Computed values

[HSE06] CsBe4P3 (P4/mmm): calculated smallest direct gap = 1.536 eV
[GW (G0W0@r2SCAN)] hexagonal gold(I) cyanide (No. 183): calculated smallest direct gap = 2.297 eV
[HSE06] tetragonal CaSr3Br8 (No. 139), uniaxial strain ∥ [001]: +3%: calculated smallest direct gap = 5.124 eV, energy relative to the unstrained structure = 5.230 meV/atom, σ (uniaxial, tension positive) = 1.661 GPa
[M06-SX] ScGaAlN3 (P3m1), -0.5% uniaxial strain along [1-100]: calculated smallest direct gap = 3.611 eV
[PBEsol] tetragonal GaInCu2S4 (No. 121): calculated smallest direct gap = 0.236 eV
[r2SCAN+D3(BJ)] hexagonal GeSiC2 (No. 187), under 1.5 GPa pressure: calculated smallest direct gap = 1.844 eV
[LDA] zinc-blende CdSe (F-43m), +1.5% uniaxial strain along [110]: calculated smallest direct gap = 0.325 eV; vs lab value: unstrained CdSe (sphalerite, F-43m): band gap 1.7 eV (300 K, direct)
[HSE06] monoclinic SnRbH2 (No. 5), using the RbGeH2 cell parameters: calculated smallest direct gap = 2.714 eV
[HSE06] LaHfNbO6 (P-31c): calculated smallest direct gap = 5.411 eV
[HSE06] pseudobrookite-type aluminum titanate, uniaxial strain ∥ [001]: +2%: calculated smallest direct gap = 5.049 eV
[r2SCAN+D3(BJ)] Sb3AlSe2S2Te2 (Cm): calculated smallest direct gap = 1.101 eV
[DD-RSH-CAM] LuNbO4 (P4/nbm): calculated smallest direct gap = 6.400 eV
[DD-RSH-CAM] monoclinic palladium selenate (No. 15), +3.6% [100] uniaxial strain, lateral dimensions fixed: calculated smallest direct gap = 5.556 eV
[TASK] delafossite silver aluminate (No. 166): calculated smallest direct gap = 3.962 eV
[HSEsol] monoclinic rhodium(III) bromide (No. 12): calculated smallest direct gap = 2.732 eV
[r2SCAN0] monoclinic Mg2Ba3As4 (No. 12): calculated smallest direct gap = 1.114 eV
[HSE06] Mg4STe3 (Cm), -2% biaxial strain in the (001) plane: calculated smallest direct gap = 2.780 eV
[BLYP] Mg2PN3 (Cmc21), +0.5% uniaxial strain along [001]: calculated smallest direct gap = 4.514 eV
[r2SCAN] orthorhombic Zn2CdMgO4 (No. 65), under +2.25% shear between [010] and [001]: calculated smallest direct gap = 1.527 eV
[r2SCAN+D3(BJ)] alpha-NSe, under 1 GPa pressure: calculated smallest direct gap = 2.014 eV
[B1WC] R-Nb2O5 (C2/m), +5.4% shear strain between [010] and [001]: calculated smallest direct gap = 4.279 eV; vs lab value: unstrained Nb2O5 (orthorhombic, Pbam): band gap 3.5 eV
[GW (G0W0@PBEsol)] orthorhombic MgBaSe2 (No. 63), using the BaMgS2 cell parameters: calculated smallest direct gap = 2.876 eV
[HISS+SOC] SrPbSO6 (P312): calculated smallest direct gap = 4.365 eV, G_H = 50.18 GPa, isotropic Young's modulus in the Voigt–Reuss–Hill (VRH) scheme = 131.5 GPa, C11 = 262.4 GPa, C12 = 148.7 GPa, C13 = 52.55 GPa
[HSE06] BaSr3Li4Sb4 (C2/m): calculated smallest direct gap = 1.543 eV, directional harmonic mean hole mass ⟨1/m_h*⟩⁻¹ = 0.226 m_e
[MGGAC] orthorhombic Sn2PbSrO6 (No. 44): calculated smallest direct gap = 3.452 eV
[ωB97X] tetragonal silver aluminum telluride (No. 115): calculated smallest direct gap = 5.638 eV; vs lab value: AgAlTe2 (I-42d): band gap 2.35 eV
[r2SCAN] rhombohedral silver tantalate (No. 167): calculated smallest direct gap = 2.368 eV
[rev-vdW-DF2] Ba3NBi (P63/mmc): calculated smallest direct gap = 0.557 eV
[PBEsol] HfSnO4 (Pmmm): calculated smallest direct gap = 1.981 eV
[r2SCAN] triclinic AlPO2S2 (No. 1): calculated smallest direct gap = 4.183 eV
[HSE06] monoclinic InSc2N3 (No. 12): calculated smallest direct gap = 2.144 eV
[MS0] wolframite InTaO4 (P2/c): calculated smallest direct gap = 4.290 eV